We ran r2SCAN on Zr3Ga (space group Pm-3m) and found that its V/N is 20.5 Å3/atom.
We ran r2SCAN+rVV10 on cubic Na3SbSe4 and found that its V/N is 25.6 Å3/atom. In the lab, it shows a volume of 26.38 Å³/atom (diffraction).
We ran r2SCAN+rVV10 on Y3PtO (space group #63) and found that its V/N is 20.4 Å3/atom.
We ran PBEsol on ScAuGe (space group #186) and found that its V/N is 18.2 Å3/atom. Measurements on it find a volume of 18.34 Å³/atom (diffraction).
We ran r2SCAN on Hf36Sn18GeP17 (space group #164) and found that its V/N is 20.6 Å3/atom.
We ran r2SCAN on Zr5NiGe3 (space group #193) and found that its V/N is 18.6 Å3/atom.
We ran r2SCAN on TiAs2 (space group #58) and found that its V/N is 17.2 Å3/atom.
When CdAlBiTe (space group #160) is calculated with r2SCAN, the V/N is 33.6 Å3/atom.